We ran EAM (force field) on Au3Ag2 (C2/m) (+2.4% biaxial strain in the (001) plane, other dimensions held) and found that its softest optical mode frequency at q = 0 (negative if unstable) is 55.01 cm-1.
When RuTeF (P3m1) is calculated with r2SCAN-L, the electronic density of states near the Fermi level (within about 0.2 eV) is 0.703 states/eV per atom, the Fermi velocity averaged over the Fermi surface is 1.752 10⁵ m/s, the degree of spin polarisation around E_F is -99.96 % and the largest single-site spin moment (m_max) is 0.991 μ_B.
We ran RS-DDH on Al3PAs2 (I-4m2) and found that its calculated lowest direct bandgap is 2.501 eV.
When AgAu3Br3I (Cm) is calculated with PET-OMat-S (machine-learned potential), the average volume per atom is 39 Å3/atom.
When WPt₃ (P6₃/mmc) is calculated with hybrid DFT (HSE06), the average volume per atom is 15 Å3/atom.
We ran hybrid DFT (HSE06) on RbCdP (P6₃/mmc) (same cell size and shape as KCdP) and found that its mean nearest-neighbour (NN) spacing is 2.888 Å and its mean Rb-site bond distance (CN = 12) is 3.580 Å.
When KRhF₆ (R3̄) (under 20 GPa) is calculated with DFT-PBEsol, the softest optical mode frequency at q = 0 (negative if unstable) is 195.3 cm-1.
We ran HSEsol on B3 aluminium antimonide (ε_biax = +2% in the (111) plane, all other strains zero) and found that its calculated lowest direct bandgap is 1.685 eV. When unstrained AlSb (F-43m) is measured, the smallest direct gap is 2.3 eV (300 K).
We ran DFT (LDA) on ordered HgIn₀.₅Al₀.₅I₂ (P1) (ε_biax = +2.25% in the (001) plane, all other strains zero) and found that its calculated lowest direct bandgap is 1.594 eV.
When Ac₂YTl₃Te₆ (C2/m) is calculated with SOGGA11-X, the calculated E_gap is 3.1 eV.
When V₄NiPd (P2/m) is calculated with DFT-PBEsol, the electronic density of states near the Fermi level (within about 0.4 eV) is 1.037 states/eV per atom.
We ran hybrid DFT (HSE06) on CuHg₂GaTeS₃ (P1) and found that its calculated E_gap is 0.9 eV.
When Al₂HfO₅ (C2/c) is calculated with DFT-PBEsol, the ΔE_f is -3.2 eV/atom.
We ran DFT-PBEsol on LaCoP (I4₁md) (biaxially strained by +0.8% in the (001) plane) (remark: without LO-TO splitting) and found that its highest-frequency Γ mode without LO–TO splitting is 319 cm-1.
We ran HLE16 on NiAs-type magnesium monosulfide (P6₃/mmc) and found that its relative permittivity ε_r (electronic contribution, averaged over directions) is 4.530, its polarization-averaged long-wavelength refractive index is 2.128 and its Δn (n_e − n_o) is -0.008. Experiment gives MgS (B1, Fm-3m) a refractive index of 2.271 (at 589 nm). Experiment gives MgS (rock-salt, Fm-3m) an electronic permittivity of 5.11.
When cubic barium metatitanate (Pm3̄m) is calculated with PET-MAD-S 1.6 (machine-learned potential), the average volume per atom is 13 Å3/atom. Measurements on it find a volume of 12.87 Å³/atom (diffraction).
When Y6Ge3Se2S (C2/m) (+1.5% biaxial strain in the (001) plane) is calculated with DFT (r2SCAN), the electronic density of states near the Fermi level (within about 0.4 eV) is 0.197 states/eV per atom, the strain energy E_s is 4.590 meV atom⁻¹ and the average of the two in-plane principal stresses (tension taken as positive) is 2.009 GPa.
We ran DFT-PBEsol on La₂Cr₂O₃Te₂ (I4/mmm) (remark: not the ground state) and found that its ΔE_f is -1.9 eV/atom.
We ran DFT-PBEsol on ordered BeZnTe₀.₅Se₁.₅ (Pm) and found that its softest optical mode frequency at q = 0 (negative if unstable) is 51.49 cm-1, its relative permittivity ε_r (electronic contribution, averaged over directions) is 7.147 and its polarization-averaged long-wavelength refractive index is 2.674.
When Rb₂MnSnS₄ (I4̄2m) is calculated with DFT (LDA), the largest single-site spin moment (m_max) is 4.658 μ_B.
We ran SevenNet-l3i5+D3(BJ) (machine-learned potential) on CsRbHgO2 (I4mm) and found that its ΔE_f is -1.1 eV/atom.
We ran PET-MAD-S 1.6 (machine-learned potential) on ordered Mg₀.₇₅Hg₀.₂₅S₀.₇₅Te₀.₂₅ (Pmm2) and found that its average volume per atom is 26 Å3/atom.
When Ca₂MgN₂ (C2/m) (biaxially strained by +1% in the (001) plane) is calculated with MACE-MPA-0 (machine-learned potential), the softest optical mode frequency at q = 0 (negative if unstable) is 138.5 cm-1.
We ran DFT-PBEsol on Sc₂MnAgC (P4/mmm) (under uniaxial strain of +1% in the [001] direction) and found that its electronic density of states near the Fermi level (within about 0.4 eV) is 0.712 states/eV per atom, its highest Gamma-point phonon wavenumber of the calculated cell is 720.7 cm-1, its largest single-site spin moment (m_max) is 2.177 μ_B, its strain energy E_s is 0.980 meV atom⁻¹ and its uniaxial normal stress (compression negative) is 2.310 GPa.